| compound | space group | case | functional | remark | calculated band gap [eV] | measured |
|---|---|---|---|---|---|---|
| Bi2AgPt(10-10) surface | P-3m1 | 3.8 Å film | DFT-r2SCAN | - | 0.00 | - |
| Fe5Sb4(110) surface | I4/m | 13.1 Å film | DFT-PBEsol | - | 0.00 | - |
| PtFe4 | I4/m | - | HISS | - | 0.00 | - |
| CoGe | Pnma | - | vdW-DF-cx | - | 0.00 | CoGe (P213): band gap = 0 eV (metallic, no gap) |
| SrHOI | Pnma | - | r2SCAN+rVV10 | - | 4.39 | - |
| orthorhombic SnZnN2 | Pna2_1 | - | DFT-r2SCAN | - | 0.55 | - |
| BiIn3Te6 | P21/m | sheet, 1 layer | HSE06+D3(BJ) | - | 0.51 | - |
| Sr2Ag | I4/mcm | - | DFT-HSE06 | - | 0.00 | - |
| CeC2 | - | (110) surface slab, about 10 Å thick, with La for the outermost Ce | DFT-PBEsol | - | 0.00 | - |
| Sr2Ag2PBi | P3m1 | - | DFT-HSE06 | - | 0.00 | - |
| Ni9Nb4Ti2 | Cm | - | TM | - | 0.00 | - |
| In3Hg2Li3S8 | P-4 | - | vdW-DF2 | - | 1.15 | - |
| SnLi2F6 | P4_2/mnm | - | DFT-HSE06 | - | 7.67 | - |
| Sn3GeSi2 | I-4m2 | - | SOGGA | - | 0.27 | - |
| ReUB4 | Cmmm | - | HSEsol | - | 0.00 | - |
| Pb3Si3C4Ge2 | Cm | - | DFT-r2SCAN | - | 0.00 | - |
| AlGa3As4(11-20) surface | P3m1 | 8.0 Å film | DFT-r2SCAN | - | 1.76 | Ga0.75Al0.25As (alloy, F-43m): band gap = 1.81 eV (film, 300 K, direct, reflectivity) |
| MgCd4S3Se2 | R3m | - | DFT-PBEsol | - | 0.74 | - |
| Nb2CN | P63/mmc | (11-20) surface, 6.2 Å film | DFT-r2SCAN | - | 0.00 | - |
| 4H(a)-TaSe2 | - | 2D sheet, 2 layers | r2SCAN+rVV10 | - | 0.00 | bulk TaSe2 (phase not stated): band gap = 0 eV (a metal, no gap) |
| Sc2N | P63mc | (11-20) surface, 8.0 Å film | DFT-HSE06 | - | 0.00 | - |
| Pt3BaAs(100) surface | Cmcm | 12.7 Å film | HSE12s | - | 0.00 | - |
| CrThS3(001) surface | Pnma | 8.8 Å film | DFT-HSE06 | not the ground state; doubtful | 0.64 | - |
| InSe | - | (001) surface slab, about 9 Å thick | DFT-HSE06 | - | 0.00 | - |